According to DFT-r2SCAN, Mg2SnSe4 (space group P2/m) has a magnetic moment of 0.00 μB/atom.
According to DFT-HSE06, Sr2BiInO6 (space group P2_1/c) has a calculated band gap Eg of 2.25 eV.
According to DFT-r2SCAN, Ti2VBC2 (space group Cmcm) has a formation energy per atom of -0.92 eV atom⁻¹.
At the r²SCAN+D4 level, Sb4Te (space group R-3m) shows a formation energy per atom of -0.02 eV atom⁻¹.
At the DFT-HSE06 level, Sr2Ca2Be3(SO4)F12 (space group P-4) shows a calculated smallest direct gap of 8.75 eV.
According to DFT-r2SCAN, Sc4Zr5C6N2HF (space group R3m) has a magnetic moment of 0.00 μB/atom.
At the DFT-r2SCAN level, Pt8Sn (space group I4/mmm) shows a calculated density of 19.75 g cm⁻³, an energy relative to competing phases of 5 meV atom⁻¹, an E_coh per atom of 5.58 eV atom⁻¹ and a DOS at the Fermi level of 1.00 per eV per atom.
According to DFT-r2SCAN, Hf3Nb2Sb3 (space group P4/mmm) has a bulk elastic modulus of 122 GPa.
According to DFT-r2SCAN, Sc4SiON2 (space group P6_3/mmc) has a formation energy per atom of -2.06 eV atom⁻¹.
At the HSE06+D3 level, Sc2GaAlO6 (space group P2_1/c) shows a calculated band gap Eg of 6.75 eV.
At the DFT-r2SCAN level, Ir3Au2B2 (space group P6_3/mmc) shows a bulk elastic modulus of 228 GPa.
According to DFT-HSE06, Mg63Zn8GeN48 (space group P3) has a calculated band gap Eg of 0.74 eV.
According to r²SCAN+U, NiAs2O4 (space group P4_2/mbc) has a calculated smallest direct gap of 3.33 eV.
According to r²SCAN+rVV10, RhTeBr (space group Pmmn) has a calculated density of 6.82 g cm⁻³, an energy relative to competing phases of 41 meV atom⁻¹, an E_coh per atom of 3.77 eV atom⁻¹ and a DOS at the Fermi level of 0.20 per eV per atom.
According to DFT-r2SCAN, Ti3Ru3Pt2 (space group P2/m) has a calculated density of 11.81 g cm⁻³, an energy relative to competing phases of 126 meV atom⁻¹, an E_coh per atom of 6.22 eV atom⁻¹ and a DOS at the Fermi level of 0.35 per eV per atom.
At the an estimate of Ce³⁺'s light (PBEsol ΔSCF and a learned potential's force constants) level, Ca2ZrO4 (space group Pbam) shows an estimated Stokes shift of the Ce³⁺ emission of 0.30 eV and an estimated bandwidth of each component of the Ce³⁺ emission doublet at 300 K of 234 meV.
According to DFT-r2SCAN, the (201) surface plane of Mg2CdAs2 (space group Pmma) has an ionisation energy of 4.02 eV.
According to r²SCAN+rVV10, AlNbSe2I5 (space group C2/m) has a volume of 35.3 Å^3/atom.
At the DFT-HSE06 level, Cs3Bi (space group Pm-3m) shows a magnetic moment of 0.00 μB/atom.
According to DFT-r2SCAN, BaSiBO4F (space group Cc) has a shear elastic modulus of 49 GPa and a Young's modulus of elasticity of 124 GPa.
According to DFT-r2SCAN, InPaO3 (space group Pm-3m) has a bulk elastic modulus of 146 GPa.
At the DFT-r2SCAN level, BiPtTe (space group P3m1) shows a magnetic moment of 0.00 μB/atom.
According to DFT-HSE06, a neutral O vacancy in Ti5O(AsO4)6 (space group P-31c) has a change in total supercell magnetisation on introducing a vacancy of 0.00 μB.
According to DD-r²SCANH with spin-orbit coupling, CsTaS3 (space group P2_1) has a DD-r²SCANH Eg(min. direct) − Eg(fundamental) of 0.00 eV.
According to r²SCAN+rVV10, the (131) surface plane of Sr4GeTe2 (space group Cc) (remark: may be polar) has an E_surf of 0.66 J/m2.
According to DFT-r2SCAN, ScBO (space group R-3m) has a volume of 10.9 Å^3/atom.
At the r²SCAN+rVV10 level, ordered InTe0.5Se0.5 (space group R3m) shows a magnetic moment of 0.00 μB/atom.
At the DFT-r2SCAN level, MgBeS2 (space group I-42d) shows a calculated density of 2.23 g cm⁻³, an energy relative to competing phases of 63 meV atom⁻¹ and an E_coh per atom of 4.24 eV atom⁻¹.
At the DFT-r2SCAN level, ZrMnAl (space group Imma) shows a formation energy per atom of -0.42 eV atom⁻¹.
At the DFT-HSE06 level, Na2B7C2N4H3 (space group Pm) shows a magnetic moment of 0.00 μB/atom.
At the DFT-HSE06 level, RaRu(SO4)2 (space group P-3) shows a calculated smallest direct gap of 4.06 eV, a calculated Eg^SOC of 3.97 eV, a calculated density of 5.12 g cm⁻³ and an energy relative to competing phases of 45 meV atom⁻¹.
According to DFT-r2SCAN, Hf5Ti2Sn2N6 (space group P-6m2) has a volume of 13.3 Å^3/atom.